| crystal | space group | method | calculated bandgap energy [eV] | experimental value |
|---|---|---|---|---|
| NaInO2 | R-3m | HSE06@PBE | 2.22 | NaInO2 (rhombohedral delafossite, R-3m): band gap = 3.9 eV (powder, diffuse reflectance spectroscopy) |